Computed values

tetragonal AuAg2Sn in I-4m2 by MACE-MPA-0 (machine-learned potential) => lowest zone-centre optic mode frequency (negative when imaginary) 69.11 1/cm
(11-20) trigonal SrCoAsO6 surface in P312, 9.7 Å thick layer by r2SCAN => conduction band minimum below the vacuum level 6.54 eV
rhombohedral Hg4Sr3ZnO8 in R-3m by PBEsol (remark: doubtful) => reciprocal of the direction-averaged inverse hole effective mass 2.188 mₑ
monoclinic AsP in P21/m, nanosheet, 3-layer by MS1 => ionization potential 5.21 eV
chalcopyrite CuInS2, Ge_{S}, 1/16 substitution by r2SCAN => calculated energy of the lowest unoccupied state relative to the highest occupied state 0.044 eV
MoNiB2, thin (001)-oriented layer, thickness ≈ 13 Å, indices referred to the ordered cell, Ir substituted for the outermost Ni by r2SCAN => electronic DOS in a window of about ±0.2 eV centered on the Fermi energy 0.358 states/eV per atom
VB in I41/amd, (110) surface, 4.2 Å film by PBEsol => electronic DOS in a window of about ±0.2 eV centered on the Fermi energy 0.674 states/eV per atom
hexagonal ZrNbAlC in P63mc, Ta_{Nb}, 1/8 substitution by HSE06 => substitutional energy -0.03 eV
monoclinic ordered Al0.75In0.25Br3 in C2 by rev-vdW-DF2 => mean atomic volume 28.2 Å^3/atom
monoclinic InHf2Zr3N4 in C2/m by PBEsol => heat of formation -1.02 eV per atom
(100) monoclinic Ta3WMo surface in C2/m, 13.1 Å thick layer by EAM (force field) => surface energy per unit area 2.42 J/m²
half-Heusler TiPtGe, Re_{Ge}, 1/8 substitution by HSE06 => calculated largest Eg near the Fermi energy 0.431 eV, calculated energy of the lowest unoccupied state relative to the highest occupied state 0.000 eV, total spin moment per cell 1 μ_B, maximum atom-resolved spin moment 0.663 μ_B
(010) monoclinic MgSnZn2O4 surface in Cm, 6.7 Å thick layer by LDA (remark: doubtful: it includes the strain energy of another functional's geometry) => surface energy per unit area 0.63 J/m²
(11-20) trigonal HgGeS surface in P3m1, 10.7 Å thick layer by PBEsol => conduction band minimum below the vacuum level 4.41 eV
monoclinic Pt3SSe2Te3 in Cm by OFR2 => electronic DOS in a window of about ±0.2 eV centered on the Fermi energy 0.281 states/eV per atom
(100) α-Sr2VO4 surface in I4/mmm, 3.8 Å thick layer by PBEsol => calculated band-gap energy 0.00 eV; vs lab value: Sr2VO4 (I4/mmm): band gap 0.2 eV (film, optical conductivity)